DFT (r2SCAN) predicts that Cu<sub>3</sub>VSe<sub>2</sub>Te<sub>2</sub> (R3m, rhombohedral) has an enthalpy of formation of -0.4 eV/atom.

r2SCAN-L predicts that Fe<sub>3</sub>CoPt<sub>4</sub> (C2/m, monoclinic) (remark: doubtful: it includes the strain energy of another functional's geometry) has an enthalpy of formation of -0.2 eV/atom.

SOGGA predicts that SrMoCO<sub>2</sub> (P4/mmm, tetragonal) has an enthalpy of formation of -1.3 eV/atom.

DFT (r2SCAN) gives Pb<sub>5</sub>Se<sub>5</sub>S (C2/m, monoclinic) an enthalpy of formation of -0.5 eV/atom.

DFT (PBEsol) gives Mo<sub>2</sub>InC (R3m, rhombohedral) an enthalpy of formation of -0.1 eV/atom.

optPBE-vdW gives PdV<sub>2</sub>Se<sub>6</sub> (C2/m, monoclinic) (remark: doubtful: it includes the strain energy of another functional's geometry) an enthalpy of formation of -0.5 eV/atom.

DFT (PBEsol) predicts that PtPdRu6Si4 (Pm) has an enthalpy of formation of -0.5 eV/atom.

DFT-LDA predicts that Sb2B3N5 (I-4m2) (remark: doubtful: it includes the strain energy of another functional's geometry) has an enthalpy of formation of -0.3 eV/atom.

PET-OMAD-S (machine-learned potential) predicts that Ta5Al2C3 (R-3m) has an enthalpy of formation of -0.6 eV/atom.

RPA@r2SCAN gives Ti<sub>2</sub>InSi (P4/mmm, tetragonal) an enthalpy of formation of -0.3 eV/atom.

hybrid DFT (HSE06) gives Hf<sub>3</sub>Zr<sub>3</sub>VBi<sub>2</sub> (P-62m, hexagonal) an enthalpy of formation of -0.3 eV/atom.

DFT (r2SCAN) predicts that Ba<sub>3</sub>Sc<sub>2</sub>ZrO<sub>9</sub> (P-3m1, trigonal) has an enthalpy of formation of -3.3 eV/atom.

hybrid DFT (HSE06) predicts that Y<sub>5</sub>Ti<sub>3</sub>N<sub>8</sub> (R-3m, rhombohedral) (remark: doubtful: it includes the strain energy of another functional's geometry) has an enthalpy of formation of -1.7 eV/atom.

WC predicts that MgLaNi<sub>2</sub>Sb<sub>2</sub> (P-3m1, trigonal) has an enthalpy of formation of -0.6 eV/atom.

r2SCAN+rVV10 gives Sn2GeZnS4 (Pm, No. 6) an enthalpy of formation of -0.6 eV/atom.

DFT (r2SCAN) gives IrGe (C2/m, monoclinic) an enthalpy of formation of -0.2 eV/atom. Measurements on IrGe (Pnma) find a formation enthalpy of -66.21 kJ/mol (direct synthesis calorimetry).

rVV10 predicts that Pd3V2S8 (P-3m1) has an enthalpy of formation of -0.7 eV/atom.

PET-OMat-S (machine-learned potential) predicts that Nb<sub>3</sub>VPt<sub>4</sub>Si<sub>4</sub> (Pm, monoclinic) has an enthalpy of formation of -0.8 eV/atom.

hybrid DFT (HSE06) gives Pt<sub>2</sub>NiPdO<sub>8</sub> (P-1, triclinic) (remark: doubtful: it includes the strain energy of another functional's geometry) an enthalpy of formation of -0.4 eV/atom.

DFT (PBEsol) predicts that Ta<sub>4</sub>CrFe<sub>3</sub> (I4/mmm, tetragonal) has an enthalpy of formation of -0.2 eV/atom.

r2SCAN+D3(BJ) gives AuSbS<sub>2</sub> (Pnma, orthorhombic) an enthalpy of formation of -0.1 eV/atom.

DFT-LDA predicts that CaPdAs (P-6m2, hexagonal) has an enthalpy of formation of -1.0 eV/atom.

DFT (PBEsol) gives Pb<sub>3</sub>Mg<sub>5</sub>S<sub>8</sub> (P3m1, trigonal) an enthalpy of formation of -1.0 eV/atom.

PET-OMat-S (machine-learned potential) predicts that Zr<sub>5</sub>Al<sub>3</sub> (I4/mcm, tetragonal) has an enthalpy of formation of -0.4 eV/atom. When Zr5Al3 (I4/mcm) is measured, the formation enthalpy is -384 kJ/mol (Knudsen effusion).

DFT (r2SCAN) gives VTa<sub>3</sub>B<sub>4</sub> (Pmm2, orthorhombic) an enthalpy of formation of -0.9 eV/atom.

rMS-RPBEl gives Ti<sub>5</sub>Ga<sub>3</sub> (Cmmm, orthorhombic) an enthalpy of formation of -0.4 eV/atom.

PET-MAD-S 1.6 (machine-learned potential) predicts that Pt<sub>3</sub>Ag<sub>5</sub> (Cmmm, orthorhombic) has an enthalpy of formation of 0.0 eV/atom.

r2SCAN+D3(BJ)-ATM gives SrVAlS4 (P4/nbm) an enthalpy of formation of -1.6 eV/atom.

DFT (PBEsol) gives PbSiCl<sub>6</sub> (Fm-3m, cubic) an enthalpy of formation of -1.0 eV/atom.

DFT (r2SCAN) gives Au<sub>5</sub>Zn<sub>4</sub>Ge (P4/mmm, tetragonal) an enthalpy of formation of -0.1 eV/atom.

DFT (PBEsol) gives Fe<sub>5</sub>Sn<sub>2</sub>Ge (I4/mmm, tetragonal) an enthalpy of formation of 0.1 eV/atom.

DFT (PBEsol) predicts that CrGaAl<sub>2</sub> (I4/mmm, tetragonal) has an enthalpy of formation of -0.1 eV/atom.